Ga3AlN2As2 [Pm] (biaxially strained by +1% in the (001) plane) was studied in HSE, where its calculated band gap equals 0.00 eV. Within GGA-PBEsol, Pt10PbSi [Pmmm] is found to have a calculated band gap of 0.00 eV. CaCo2Ge2 [I4/mmm] was studied in HISS, where its calculated band gap equals 0.00 eV. FeCo3Au3 [Cm] was studied in PBEsol+DMFT, where its calculated band gap equals 0.00 eV. C10H12N2 [Cc] (P = 1 GPa) was studied in r²SCAN+D3(BJ), where its calculated band gap equals 2.88 eV. Within HSE12, ZrHfGa4 [P6/mmm] is found to have a calculated band gap of 0.00 eV. Mg2TiO4 [Imma] (P = 12 GPa) was studied in HSE12, where its calculated band gap equals 5.74 eV. Mn5SeTe4 [I-4m2] (constrained to the Cd5SeTe4 lattice) was studied in PBEsol+DMFT, where its calculated band gap equals 2.08 eV. Within DFT-LDA, SbTeSe4 [C2/c] is found to have a calculated band gap of 0.00 eV. Within HSE, AgInSe2 [P42/m] is found to have a calculated band gap of 3.21 eV. In experiments on AgInSe2 (I-42d), the band gap is 1.2 eV (powder, optical band gap). Within HSE, InPbSb [P63mc] is found to have a calculated band gap of 0.00 eV. InSb [Cmcm] (biaxially strained by -1% in the (100) plane) was studied in r²SCAN, where its calculated band gap equals 0.00 eV. Measurements on unstrained InSb (zincblende, F-43m) find a band gap of 0.18 eV (298 K).